Crystal & Symmetry & System & experimental value & Functional & Remark & Result \\
\hline
ordered Mg$_{0.5}$Cd$_{0.25}$Zn$_{0.25}$S & No. 8 & - & - & rVV10 & - & directionally averaged hole effective mass (harmonic mean) 0.459 m0 \\
3R-molybdenum(IV) selenide & - & +2% [0001] uniaxial strain & MoSe2 (P63/mmc): hole mass = 0.6 m_e (monolayer, 80 K, micro-ARPES) & vdW-DF-cx & - & directionally averaged hole effective mass (harmonic mean) 1.078 m0 \\
RbMg$_{4}$Sb$_{3}$ & No. 123 & +1% [001] uniaxial strain & - & r2SCAN & - & directionally averaged hole effective mass (harmonic mean) 0.568 m0; elastic strain energy 0.314 meV/atom; uniaxial stress (tension positive) 0.319 GPa \\
SrSbAsO$_{6}$ & No. 149 & - & - & SCAN & doubtful & directionally averaged hole effective mass (harmonic mean) 4.438 m0 \\